At the r²SCAN level, ordered ZnTe0.2Se0.8 (I-4m2) shows a volume of 23.8 Å³/atom. According to r²SCAN, Li3Fe2O5 (C2/m) has a volume of 8.7 Å³/atom. According to GGA-PBE, Os2TaGa (Fm-3m) has a volume of 15.2 Å³/atom. According to r²SCAN+D4, IrSeBr (P6_3mc) has a volume of 23.0 Å³/atom. At the r²SCAN+rVV10 level, Tl3ZnCl5 (Fm-3m) shows a volume of 33.2 Å³/atom. According to r²SCAN, Na2FeO3 (Cc) has a volume of 12.1 Å³/atom. According to r²SCAN+rVV10, Rb2PbMgCl6 (Fm-3m) has a volume of 29.5 Å³/atom. According to r²SCAN, LiAlVO3 (C2/m) has a volume of 8.7 Å³/atom. In the lab, ErRhSn (P-62m) shows a volume of 20.32 Å³/atom (diffraction). At the GGA-PBE level, ErRhSn (P-62m) shows a volume of 20.9 Å³/atom. At the r²SCAN+rVV10 level, TlSnF3 (Cc) shows a volume of 19.0 Å³/atom. At the r²SCAN+rVV10 level, indium selenochloride (InSeCl) (P-3m1) shows a volume of 26.3 Å³/atom. According to r²SCAN, LiYZrO4 (Pbcm) has a volume of 13.0 Å³/atom.